First-principles data

Within DFT (r2SCAN), rock-salt InP [Fm-3m, No. 225] is found to have a theoretical band-gap energy of 0.0 eV. In the lab, InP (phase not stated) shows a band gap of 1.34 eV (direct, optical).

Within r2SCAN+rVV10, ordered Zr0.5Ti0.5Si [P2_1/m, No. 11] is found to have a theoretical band-gap energy of 0.0 eV.

Within HSEsol, Rb5AuO2Te [P4/mmm, No. 123] is found to have a theoretical band-gap energy of 2.4 eV.

Within r2SCAN+D3(BJ)-ATM, RbHS [P2_1/m, No. 11] (+1.5% biaxial strain in the (010) plane, other dimensions held) is found to have a theoretical band-gap energy of 3.7 eV.

Within LDA (VWN), ordered Mg0.25Cd0.75S [P3m1, No. 156] (+1.5% uniaxial strain along [0001]) is found to have a theoretical band-gap energy of 1.2 eV.

ordered SrRu2GeAs0.5P0.5 [Amm2, No. 38] (-1% biaxial strain in the (100) plane) was studied in DFT-PBEsol, where its theoretical band-gap energy equals 0.0 eV.

Sn2TiS6 [C2/m, No. 12] (on the lattice of Sn2TiSe6) was studied in rVV10, where its theoretical band-gap energy equals 0.0 eV.

Rb2PdS2 [Immm, No. 71] was studied in r2SCAN+D3(BJ), where its theoretical band-gap energy equals 1.3 eV.

Within hybrid DFT (HSE06), ZrNbVW [F-43m, No. 216] (on the lattice of TiNbVW) is found to have a theoretical band-gap energy of 0.0 eV.

Within DFT-PBEsol, BeCd3SeTe3 [Amm2, No. 38] is found to have a theoretical band-gap energy of 0.9 eV.

Within GW (G0W0 from PBEsol), zinc-blende CdS [F-43m, No. 216] is found to have a theoretical band-gap energy of 1.9 eV. In the lab, it shows a band gap of 2.42 eV (sphalerite, 298 K).

Within optB88-vdW, BaCa2LaAu [P4/mmm, No. 123] is found to have a theoretical band-gap energy of 0.0 eV.

HfSnSe2Te2 [Pm, No. 6] was studied in BEEF-vdW, where its theoretical band-gap energy equals 0.0 eV.

Within HSEsol, GaBP2 [P-4m2, No. 115] (+1.6% uniaxial strain along [100], other dimensions held) is found to have a theoretical band-gap energy of 1.1 eV.

Ca2MgSe3 [P-3m1, No. 164] was studied in GW (G0W0 from LDA), where its theoretical band-gap energy equals 3.5 eV.

Within r2SCAN+SOC, Ca2LaSe3 [C2/m, No. 12] is found to have a theoretical band-gap energy of 0.0 eV.

Within hybrid DFT (HSE06), CrB4 [Immm, No. 71] (+1.6% uniaxial strain along [100], other dimensions held) is found to have a theoretical band-gap energy of 0.0 eV.

Within HSEsol, In2GaNSb2 [P3m1, No. 156] (+3% biaxial strain in the (11-20) plane, other dimensions held) is found to have a theoretical band-gap energy of 0.0 eV.

AgNi2AlO4 [I-42m, No. 121] (on the lattice of AgZn2AlO4) was studied in PBEsol+DMFT, where its theoretical band-gap energy equals 2.1 eV.

Within DFT (r2SCAN), Mg3V2O8 [Cmce, No. 64] (+1.2% uniaxial strain along [001]) is found to have a theoretical band-gap energy of 3.7 eV. Measurements on unstrained Mg3V2O8 (Cmce) find an optical gap of 3.85 eV (fundamental absorption boundary, optical absorption).

alpha-GeS was studied in r2SCANh, where its theoretical band-gap energy equals 1.8 eV. Measurements on it find a band gap of 1.7 eV (orthorhombic distorted rocksalt).

Within hybrid DFT (HSE06), Cu4As [I4/m, No. 87] (-1.2% uniaxial strain along [110]) is found to have a theoretical band-gap energy of 0.0 eV.

Within evGW0@r2SCAN, PbCd3Se2Te2 [Amm2, No. 38] is found to have a theoretical band-gap energy of 1.5 eV.

Within DD-PBE0, Mg2SeTe [P4/mmm] (+2.25% shear strain between [100] and [001]) is found to have a theoretical band-gap energy of 1.3 eV.

Within DD-r2SCANH, β-Ga2O3 is found to have a theoretical band-gap energy of 5.5 eV. Experimentally, it has a band gap of 4.85 eV (β).

Sr2YScAg2Se6 [Cm, No. 8] was studied in HISS+SOC, where its theoretical band-gap energy equals 1.6 eV.

Cu2ZnSnS4 [I-4] (-4.5% uniaxial strain along [001]) was studied in hybrid DFT (HSE06), where its theoretical band-gap energy equals 1.3 eV.

Within hybrid DFT (HSE06), NaPd3B [P6/mmm] is found to have a theoretical band-gap energy of 0.0 eV.

ordered Na0.5Li0.5BeP [P-3m1, No. 164] was studied in HSE12, where its theoretical band-gap energy equals 2.5 eV.

Within HSE12s, cinnabar-type HgO (+4.5% biaxial strain in the (11-20) plane) is found to have a theoretical band-gap energy of 2.8 eV. Experimentally, unstrained HgO (Pnma) has a band gap of 2.2 eV (at an unstated temperature).

Within optB88-vdW, Ti3MoC2N2 [Cmmm, No. 65] is found to have a theoretical band-gap energy of 0.0 eV.

Within HSEsol, Al2Ga2TiO8 [C2/m] is found to have a theoretical band-gap energy of 4.4 eV.